Simulation summary

| compound | space group | case | theory | remark | result | measured |
|---|---|---|---|---|---|---|
| ordered Mg$_{0.5}$Zn$_{0.5}$O | R$\bar{3}$m, rhombohedral | +3% strain along [11$\bar{2}$0], no Poisson relaxation | r²SCAN | - | theoretical electronic band gap 2.77 eV | Mg0.5Zn0.5O (alloy, P63mc): band gap 4.5 eV (film) |
| ordered Na$_{1.5}$Li$_{0.5}$CrO$_3$ | C2/m, monoclinic | - | PBE+U | - | net magnetic moment μ 0.33 Bohr magnetons per atom | - |
| MgSiCSe | R3m | - | MACE-MPA-0 (machine-learned potential) | - | lowest optical-branch frequency at the BZ center (negative for an imaginary mode) 97.45 cm^-1 | - |
| ordered Si$_{0.5}$Sn$_{0.5}$ | Imm2, orthorhombic | - | GGA-PBE | - | ρ 4.388 g/cc; mean nearest-neighbor separation 2.568 Å; a 4.246 Å; b 4.297 Å; unit cell dimension c 18.27 Å; Sn-site bond length averaged over the 4 nearest neighbours 2.683 Å | - |
| MgB$_2$ZrO$_6$ | R$\bar{3}$, rhombohedral | - | GGA-PBEsol | - | bulk elastic modulus 145 GPa | - |
| Zn2SO4 | P2/c | -1.5% biaxial strain in the (001) plane | PBE+D3(BJ) | - | a 5.435 Å; b 4.337 Å; unit cell dimension c 8.293 Å; ρ 3.858 g/cc; mean nearest-neighbor separation 1.666 Å; minimum first-shell coordination distance d$_{min}$ of O 1.476 Å | - |
| SnSi11 | R3 | +1.5% biaxial strain in the (0001) plane | SevenNet-l3i5 (machine-learned potential) | - | E$_{strained}$ − E$_{unstrained}$ 4.807 meV per atom; average in-plane normal stress (+ tensile, − compressive) 2.350 GPa | - |
| Co$_2$Al$_5$ | P6$_3$/mmc, hexagonal | +1.6% (0001) biaxial strain | GGA-PBEsol | - | a 7.731 Å; unit cell dimension c 7.465 Å; ρ 4.345 g/cc; mean nearest-neighbor separation 2.391 Å; minimum first-shell coordination distance d$_{min}$ of Al 2.343 Å; first-shell Al bond distance (max.) 3.128 Å | unstrained Co2Al5 (D8_11 type, P63/mmc): a = 7.68, c = 7.61 Å; unstrained Co2Al5 (P63/mmc): density 4.329 g/cm³ (X-ray) |
| GeSc$_2$SeTe$_3$ | Imm2, orthorhombic | - | GGA-PBEsol | doubtful: the gap is so narrow that the bands may be inverted | m$_e$* 0.45 mₑ | - |
| AlVGe$_2$ | R3m, rhombohedral | - | GGA-PBEsol | - | DOS near E$_F$ (about ±0.2 eV) 0.727 states/eV per atom; average Fermi velocity 4.377 10⁵ m/s | - |
| ordered Sc$_{0.4}$In$_{0.2}$Al$_{0.4}$N | Immm, orthorhombic | - | SevenNet-l3i5 (machine-learned potential) | - | volume 10.8 Å³/atom | - |
| Cu$_2$TlSe$_2$ | I4/mmm, tetragonal | - | GGA-PBE | - | volume 21.9 Å³/atom | - |
| ordered W$_{0.5}$Mo$_{1.5}$N | C2/m, monoclinic | -2% (010) biaxial strain | LDA | - | volume 11.4 Å³/atom | - |
| ordered W$_{0.5}$Mo$_{0.5}$O$_3$ | P4mm, tetragonal | - | GGA-PBE | without LO-TO splitting | highest optical phonon frequency at Γ 989 cm^-1 | - |
| ordered In$_{0.25}$Ga$_{0.75}$S | P3m1, trigonal | +2% biaxial strain parallel to (0001), zero out-of-plane strain | r2SCAN+rVV10 | - | directionally averaged hole effective mass (harmonic mean) 0.448 mₑ; E$_{strained}$ − E$_{unstrained}$ 7.582 meV per atom; average in-plane normal stress (+ tensile, − compressive) 2.713 GPa | - |
| TaPt$_3$Se$_8$ | P2/m, monoclinic | - | PBE+D3(BJ) | - | a 5.413 Å; b 3.691 Å; unit cell dimension c 12.67 Å; ρ 9.174 g/cc; mean nearest-neighbor separation 2.536 Å; β angle of the conventional unit cell 90.52 ° | - |